First-principles data

HSE06@PBE run on LiLa2RuO6 (P2_1/c, No. 14), (010)-plane biaxial strain: -2.25%, cell clamped out of plane finished: maximum local spin moment = 1.898 Bohr magnetons [measured: unstrained LiLa2RuO6 (P21/c): ordered moment 2.2 μB (powder, for Ru, neutron diffraction)]